WB2 (space group No. 59) / r2SCAN meta-GGA / lattice constant a 2.923 Å / lattice constant b 4.647 Å / lattice constant c 4.216 Å / density 11.92 g/cm³ / mean distance to the nearest neighbour 1.953 Å; vs observed: WB2 (hexagonal): density = 12.75 g/cm³
CaSnS2 (space group No. 129), initial structure: P21/m / DFT (PBEsol) / lattice constant a 4.029 Å / lattice constant c 11.45 Å / density 3.985 g/cm³ / mean distance to the nearest neighbour 2.821 Å / shortest distance from Sn to another atom 2.849 Å
ScTiCu4GaAl (space group No. 123) / r2SCAN meta-GGA / lattice constant a 4.276 Å / lattice constant c 6.074 Å / density 6.634 g/cm³ / mean distance to the nearest neighbour 2.599 Å
MgHgSn2P4 (space group No. 82), under uniaxial strain of -0.8% in the [001] direction / HSE06 hybrid DFT / lattice constant a 5.920 Å / lattice constant c 11.44 Å / density 4.856 g/cm³ / mean distance to the nearest neighbour 2.525 Å / shortest distance from Hg to its first shell of neighbours 2.572 Å / longest distance from Hg to its first shell of neighbours 2.572 Å
InNiF6 (space group No. 148), under uniaxial strain of -1.5% in the [0001] direction / r2SCAN meta-GGA (remark: doubtful: two programs disagree under PBEsol) / lattice constant a 5.117 Å
ScPtPdIn (space group No. 216), (111) plane strained biaxially by -2.4% / r2SCAN meta-GGA / lattice constant a 6.481 Å / density 11.27 g/cm³ / mean distance to the nearest neighbour 2.774 Å / shortest distance from Pd to its first shell of neighbours 2.771 Å / longest distance from Pd to its first shell of neighbours 2.911 Å / strain normal to the (111) plane 2.255 %
MoVTe4 (space group No. 187), under uniaxial strain of -3% in the [1-100] direction / r²SCAN+rVV10 / lattice constant a 3.501 Å / lattice constant c 14.14 Å / density 7.130 g/cm³ / mean distance to the nearest neighbour 2.688 Å / shortest distance from Te to its first shell of neighbours 2.673 Å / longest distance from Te to its first shell of neighbours 2.728 Å
Cd4Hg2STe5 (space group No. 156) / r2SCAN meta-GGA / lattice constant a 4.570 Å / lattice constant c 22.34 Å / density 6.252 g/cm³ / mean distance to the nearest neighbour 2.766 Å
K2Na2OSe (space group No. 99) / HSE06 hybrid DFT / lattice constant a 4.372 Å / lattice constant c 7.099 Å / density 2.681 g/cm³ / mean distance to the nearest neighbour 2.717 Å / mean distance from O to its 4 nearest neighbours 2.503 Å
YPd (space group No. 63) / r2SCAN meta-GGA / lattice constant a 3.714 Å / lattice constant b 10.49 Å / lattice constant c 4.578 Å / density 7.276 g/cm³ / mean distance to the nearest neighbour 2.909 Å
NbAu (space group No. 67) / r2SCAN meta-GGA / lattice constant a 3.732 Å / lattice constant b 4.273 Å / lattice constant c 8.859 Å / density 13.63 g/cm³ / mean distance to the nearest neighbour 2.837 Å
ordered Mg0.5Zn0.5O (space group No. 141), (001) plane strained biaxially by -0.75% / r2SCAN meta-GGA / lattice constant a 4.196 Å / lattice constant c 8.580 Å / density 5.350 g/cm³ / mean distance to the nearest neighbour 2.099 Å / shortest distance from O to its first shell of neighbours 2.099 Å / longest distance from O to its first shell of neighbours 2.190 Å
Fe2CoPtNi2 (space group No. 99), (110) plane strained biaxially by -1.6% / r2SCAN meta-GGA / lattice constant a 2.606 Å / lattice constant c 10.52 Å / density 11.23 g/cm³ / mean distance to the nearest neighbour 2.488 Å / shortest distance from Fe to its first shell of neighbours 2.459 Å / longest distance from Fe to its first shell of neighbours 2.606 Å
GeGaSbSe (space group No. 156) / r²SCAN+D3(BJ) / lattice constant a 3.955 Å / lattice constant c 8.047 Å / density 5.226 g/cm³ / mean distance to the nearest neighbour 2.488 Å / mean distance from Se to its 3 nearest neighbours 2.510 Å
Sr2Cr3As2O2 (space group No. 119), under 8 GPa pressure / r2SCAN meta-GGA / lattice constant a 3.989 Å / lattice constant c 17.54 Å / density 6.105 g/cm³ / mean distance to the nearest neighbour 2.341 Å / shortest distance from Cr to its first shell of neighbours 1.994 Å / longest distance from Cr to its first shell of neighbours 2.498 Å
α-MgSO4 / r2SCAN meta-GGA / lattice constant a 5.171 Å / lattice constant b 7.875 Å / lattice constant c 6.426 Å / density 3.055 g/cm³ / mean distance to the nearest neighbour 1.558 Å / shortest distance from Mg to another atom 2.003 Å; vs observed: a = 5.169, b = 7.868, c = 6.467 Å (4.2 K, neutron powder diffraction, on the paper's own axes), density = 2.96 g/cm³ (orthorhombic)
LaNi2Ga (space group No. 166) / r2SCAN meta-GGA / lattice constant a 4.170 Å / lattice constant c 14.51 Å / density 7.432 g/cm³ / mean distance to the nearest neighbour 2.537 Å
MgLa2TiO6 (space group No. 12), under uniaxial strain of +2.4% in the [001] direction / r2SCAN meta-GGA / lattice constant a 9.650 Å / lattice constant b 5.509 Å / lattice constant c 5.727 Å / density 6.028 g/cm³ / mean distance to the nearest neighbour 2.061 Å / shortest distance from Ti to its first shell of neighbours 1.958 Å
Hg5Se4Te (space group R3m), -2.4% uniaxial strain along [0001] / r2SCAN meta-GGA / lattice constant a 4.461 Å / lattice constant c 52.95 Å / density 7.895 g/cm³ / mean distance to the nearest neighbour 2.681 Å / shortest distance from Se to its first shell of neighbours 2.649 Å / longest distance from Se to its first shell of neighbours 2.695 Å
Mg3CdSSeTe2 (space group No. 8) / r2SCAN meta-GGA / lattice constant a 8.751 Å / lattice constant b 8.736 Å / lattice constant c 7.532 Å / density 3.908 g/cm³ / mean distance to the nearest neighbour 2.585 Å / β of the conventional cell 125.5 °
TaGaSeCl4 (space group C2), -1% uniaxial strain along [100] / r²SCAN+rVV10 / lattice constant a 10.87 Å / lattice constant b 5.679 Å / lattice constant c 6.530 Å / density 4.286 g/cm³ / mean distance to the nearest neighbour 2.415 Å / shortest distance from Cl to its first shell of neighbours 2.351 Å
ordered Y2Se2.5S0.5 (space group No. 2) / DFT (PBEsol) / lattice constant a 6.883 Å / lattice constant b 6.888 Å / lattice constant c 6.918 Å / density 4.796 g/cm³ / mean distance to the nearest neighbour 2.772 Å
CaMnF6 (space group No. 148) / HSE06 hybrid DFT (remark: doubtful: two programs disagree under PBEsol) / lattice constant a 5.558 Å / lattice constant c 14.05 Å; vs observed: a = 5.21, c = 14.13 Å (LiSbF6 type)
TiTaNb2W4 (space group No. 12) / r2SCAN meta-GGA / lattice constant a 5.552 Å / lattice constant b 9.058 Å / lattice constant c 5.609 Å / density 14.39 g/cm³ / mean distance to the nearest neighbour 2.767 Å / β of the conventional cell 109.9 °